First-principles data

r²SCAN predicts that monoclinic ZrPd₂NiSi₄ (space group Pm, no. 6) has a lattice parameter along the a axis of 5.647 Å, a lattice parameter b of 3.706 Å, a lattice parameter c of 5.802 Å, a crystallographic density Dx of 6.631 g/cc, a mean nearest-neighbour distance of 2.397 Å and a β (conventional cell) of 101.6 °.
r²SCAN gives tetragonal La₂Pt₄InSi₃ (space group P4̄m2, no. 115) (ε_biax = +1% in the (001) plane) a lattice parameter along the a axis of 4.378 Å, a lattice parameter c of 10.16 Å, a crystallographic density Dx of 10.72 g/cc, a mean nearest-neighbour distance of 2.641 Å, a shortest In–X distance (X in the first shell) of 2.638 Å and a longest In–X distance (X = first-shell neighbor) of 2.638 Å.
GGA-PBEsol predicts that rhombohedral Pb₄ZnSeTe₄ (space group R3m, no. 160) has a lattice parameter along the a axis of 4.396 Å, a lattice parameter c of 54.30 Å, a crystallographic density Dx of 8.133 g/cc and a mean nearest-neighbour distance of 3.029 Å.
r²SCAN predicts that Pb3CdSe4 (space group P4/mmm) (P4/mmm order) has a lattice parameter along the a axis of 4.315 Å, a lattice parameter c of 12.04 Å, a crystallographic density Dx of 7.777 g/cc and a mean nearest-neighbour distance of 2.914 Å.
r²SCAN predicts that monoclinic Li₂TaO₃ (space group C2/m, no. 12) (C2/m ordering) has a lattice parameter along the a axis of 5.231 Å, a lattice parameter b of 8.789 Å, a lattice parameter c of 5.239 Å, a crystallographic density Dx of 7.042 g/cc, a mean nearest-neighbour distance of 2.013 Å and a β (conventional cell) of 108.0 °.
rVV10 predicts that 1T-Sc2CCl2 (space group P-3m1) has a lattice parameter along the a axis of 3.452 Å, a lattice parameter c of 8.859 Å, a crystallographic density Dx of 3.140 g/cc and a mean nearest-neighbour distance of 2.448 Å. In experiments on Sc2CCl2 (P-3m1), a = 3.4, c = 8.858 Å.
r²SCAN predicts that trigonal GaB₂NAs₂ (space group P3m1, no. 156) has a lattice parameter along the a axis of 3.326 Å, a lattice parameter c of 8.198 Å, a crystallographic density Dx of 5.395 g/cc and a mean nearest-neighbour distance of 1.885 Å.
r²SCAN predicts that Pt3Pd2In (space group Fddd) (-3% biaxial strain in the (001) plane) has a lattice parameter along the a axis of 5.517 Å, a lattice parameter b of 7.657 Å, a lattice parameter c of 17.63 Å, a crystallographic density Dx of 16.29 g/cc, a mean nearest-neighbour distance of 2.748 Å and a shortest Pt–X distance (X in the first shell) of 2.730 Å.
r2SCAN+D3(BJ) predicts that 1T-niobium diselenide has a lattice parameter along the a axis of 3.482 Å, a lattice parameter c of 6.241 Å, a crystallographic density Dx of 6.356 g/cc, a mean nearest-neighbour distance of 2.598 Å, a shortest Nb–X distance (X in the first shell) of 2.598 Å and a longest Nb–X distance (X = first-shell neighbor) of 2.598 Å. As measured, NbSe2 (P-3m1) has a = 3.53, c = 6.29 Å (CdI2 type, listed with 1050 C). As measured, NbSe2 (P63/mmc) has a density of 6.3 g/cm³.
r²SCAN gives scheelite-type lutetium orthovanadate a lattice parameter along the a axis of 4.983 Å, a lattice parameter c of 11.01 Å, a crystallographic density Dx of 7.047 g/cc, a mean nearest-neighbour distance of 1.825 Å, a shortest Lu–X distance (X in the first shell) of 2.306 Å and a longest Lu–X distance (X = first-shell neighbor) of 2.341 Å. Experimentally, LuVO4 (zircon type, I41/amd) has a density of 6.23 g/cm³.
r²SCAN gives tetragonal Ru₂NiCuAl₂ (space group P4mm, no. 99) (at p = 5 GPa) a lattice parameter along the a axis of 2.935 Å, a lattice parameter c of 17.13 Å, a crystallographic density Dx of 8.515 g/cc, a mean nearest-neighbour distance of 2.506 Å, a shortest Ni–X distance (X in the first shell) of 2.445 Å and a longest Ni–X distance (X = first-shell neighbor) of 2.935 Å.
HSE gives orthorhombic bismuth niobate (space group Cmc2₁, no. 36) a lattice parameter along the a axis of 3.892 Å, a lattice parameter b of 15.15 Å, a lattice parameter c of 5.659 Å, a crystallographic density Dx of 7.282 g/cc, a mean nearest-neighbour distance of 2.000 Å and a shortest O–X distance (X in the first shell) of 1.832 Å. As measured, BiNbO4 (phase not stated) has a density of 7.297 g/cm³ (from XRD lattice parameters).
GGA-PBEsol predicts that orthorhombic CoNiAg₁₄ (space group Cmmm, no. 65) has a lattice parameter along the a axis of 5.679 Å, a lattice parameter b of 15.76 Å, a lattice parameter c of 5.684 Å, a crystallographic density Dx of 10.62 g/cc and a mean nearest-neighbour distance of 2.779 Å.
r²SCAN predicts that orthorhombic CoNiSi₂ (space group Pmn2₁, no. 31) has a lattice parameter along the a axis of 3.075 Å, a lattice parameter b of 10.46 Å, a lattice parameter c of 5.798 Å, a crystallographic density Dx of 6.189 g/cc, a mean nearest-neighbour distance of 2.259 Å and a shortest Co–X distance (X in the first shell) of 2.236 Å.
GGA-PBEsol gives Co7Ag (space group Fmm2) (+2% biaxial strain in the (001) plane) a lattice parameter along the a axis of 5.115 Å, a lattice parameter b of 8.282 Å, a lattice parameter c of 8.605 Å, a crystallographic density Dx of 9.483 g/cc, a mean nearest-neighbour distance of 2.453 Å and a shortest Ag–X distance (X in the first shell) of 2.489 Å.
r²SCAN gives orthorhombic Sc₄TeS₂ (space group Cmcm, no. 63) (ε_biax = +0.5% in the (010) plane) a lattice parameter along the a axis of 3.770 Å, a lattice parameter b of 12.17 Å, a lattice parameter c of 12.55 Å, a crystallographic density Dx of 4.287 g/cc, a mean nearest-neighbour distance of 2.570 Å and a shortest Sc–X distance (X in the first shell) of 2.491 Å.
GGA-PBEsol gives Pt3SSe3Te2 (space group Cm) a lattice parameter along the a axis of 19.84 Å, a lattice parameter b of 3.826 Å, a lattice parameter c of 4.986 Å, a crystallographic density Dx of 9.734 g/cc, a mean nearest-neighbour distance of 2.515 Å and a β (conventional cell) of 90.68 °.
r²SCAN predicts that orthorhombic In₃AlP₂Sb₂ (space group Amm2, no. 38) has a lattice parameter along the a axis of 4.346 Å, a lattice parameter b of 8.616 Å, a lattice parameter c of 12.28 Å, a crystallographic density Dx of 4.891 g/cc, a mean nearest-neighbour distance of 2.572 Å and a shortest P–X distance (X in the first shell) of 2.441 Å.
HSE06+D3 predicts that monoclinic C₃H₈ClNO₄ (space group P2₁/c, no. 14) (at p = 3 GPa) has a lattice parameter along the a axis of 7.889 Å, a lattice parameter b of 7.539 Å, a lattice parameter c of 9.319 Å, a crystallographic density Dx of 1.922 g/cc, a mean nearest-neighbour distance of 1.167 Å and a shortest N–X distance (X in the first shell) of 1.022 Å. Experiment gives C3H8ClNO4 (P21/c) a = 8.1, b = 8.269, c = 9.997 Å (single crystal, 293 K, single-crystal X-ray diffraction, on the paper's own axes).
r²SCAN predicts that rhombohedral InGa₆Sb₅As₂ (space group R3m, no. 160) (ε_biax = +3% in the (0001) plane) has a lattice parameter along the a axis of 4.421 Å, a lattice parameter c of 72.58 Å, a crystallographic density Dx of 5.238 g/cc, a mean nearest-neighbour distance of 2.606 Å, a shortest In–X distance (X in the first shell) of 2.689 Å and a longest In–X distance (X = first-shell neighbor) of 2.837 Å.
GGA-PBEsol gives chalcopyrite magnesium germanium arsenide (at p = 0.5 GPa) a lattice parameter along the a axis of 5.959 Å, a lattice parameter c of 11.01 Å, a crystallographic density Dx of 4.193 g/cc and a mean nearest-neighbour distance of 2.476 Å.
r2SCAN+D3(BJ) predicts that triclinic C₁₂H₁₁Cl₃CoN₆ (space group P1̄, no. 2) (at p = 2 GPa) has a lattice parameter along the a axis of 6.288 Å, a lattice parameter b of 9.577 Å, a lattice parameter c of 11.94 Å, a crystallographic density Dx of 1.949 g/cc, a mean nearest-neighbour distance of 1.246 Å and a shortest Cl–X distance (X in the first shell) of 2.008 Å. Experimentally, C12H11Cl3CoN6 (P-1) has a = 6.717, b = 9.674, c = 12.513 Å (single crystal, 100 K, single-crystal X-ray diffraction, on the paper's own axes).
r²SCAN predicts that tetragonal dinickel germanide (space group P4/nmm, no. 129) (ε_biax = +1% in the (001) plane) has a lattice parameter along the a axis of 3.525 Å, a lattice parameter c of 5.913 Å, a crystallographic density Dx of 8.591 g/cc, a mean nearest-neighbour distance of 2.318 Å, a shortest Ni–X distance (X in the first shell) of 2.296 Å and a longest Ni–X distance (X = first-shell neighbor) of 2.700 Å.
GGA-PBE gives tetragonal Mg₂BeCo₅B₂ (space group P4/mbm, no. 127) a lattice parameter along the a axis of 8.610 Å and a lattice parameter c of 2.731 Å.
r²SCAN gives tetragonal LiIn₅S₄Se₄ (space group P4̄2m, no. 111) a lattice parameter along the a axis of 5.698 Å, a lattice parameter c of 11.60 Å, a crystallographic density Dx of 4.519 g/cc, a mean nearest-neighbour distance of 2.501 Å, a shortest Li–X distance (X in the first shell) of 2.443 Å and a longest Li–X distance (X = first-shell neighbor) of 2.443 Å.
HSE predicts that rhombohedral ZnSnCl₆ (space group R3̄, no. 148) (ε_biax = +3% in the (0001) plane) has a lattice parameter along the a axis of 6.415 Å, a lattice parameter c of 16.55 Å, a crystallographic density Dx of 3.351 g/cc, a mean nearest-neighbour distance of 2.464 Å, a shortest Sn–X distance (X in the first shell) of 2.459 Å and a longest Sn–X distance (X = first-shell neighbor) of 2.459 Å.
r²SCAN gives tetragonal CaAg₂Si₂ (space group I4/mmm, no. 139) a lattice parameter along the a axis of 4.250 Å, a lattice parameter c of 10.54 Å, a crystallographic density Dx of 5.441 g/cc, a mean nearest-neighbour distance of 2.594 Å, a shortest Ag–X distance (X in the first shell) of 2.599 Å and a longest Ag–X distance (X = first-shell neighbor) of 2.599 Å.
r²SCAN gives spinel GeFe₂O₄ (ε_biax = -2% in the (111) plane) a lattice parameter along the a axis of 8.358 Å, a crystallographic density Dx of 5.660 g/cc, a mean nearest-neighbour distance of 1.867 Å, a shortest Fe–X distance (X in the first shell) of 2.099 Å, a longest Fe–X distance (X = first-shell neighbor) of 2.139 Å and an ε⊥ (normal to the (111) plane) of 2.885 %. As measured, unstrained GeFe2O4 (spinel, Fd-3m) has a = 8.409 Å (natural brunogeierite) and a density of 5.51 g/cm³ (X-ray density, natural brunogeierite).
GGA-PBEsol predicts that WMn2B4 (space group Immm) (+4.5% biaxial strain in the (010) plane) has a lattice parameter along the a axis of 3.134 Å, a lattice parameter b of 2.974 Å, a lattice parameter c of 13.33 Å, a crystallographic density Dx of 9.008 g/cc, a mean nearest-neighbour distance of 2.009 Å and a shortest W–X distance (X in the first shell) of 2.363 Å.
HSE predicts that Ag15P4S16Cl3 (space group I-43d) has a lattice parameter along the a axis of 15.02 Å, a crystallographic density Dx of 4.632 g/cc, a mean nearest-neighbour distance of 2.298 Å, a shortest Cl–X distance (X in the first shell) of 2.647 Å and a longest Cl–X distance (X = first-shell neighbor) of 2.647 Å. As measured, it has a = 14.838 Å (diffraction).
rVV10 gives monoclinic C₂₀H₈N₂S₄ (space group P2₁, no. 4) (at p = 6 GPa) a lattice parameter along the a axis of 12.41 Å, a lattice parameter b of 3.552 Å, a lattice parameter c of 14.97 Å, a crystallographic density Dx of 2.039 g/cc, a mean nearest-neighbour distance of 1.278 Å and a shortest S–X distance (X in the first shell) of 1.731 Å. Experiment gives C20H8N2S4 (P21) a = 12.581 Å (single crystal, 298 K, single-crystal X-ray diffraction, on the paper's own axes).
r²SCAN gives Zn2Sn2AsP2Sb (space group P1) a lattice parameter along the a axis of 5.874 Å, a lattice parameter b of 5.874 Å, a lattice parameter c of 7.179 Å, a crystallographic density Dx of 5.146 g/cc and a mean nearest-neighbour distance of 2.460 Å.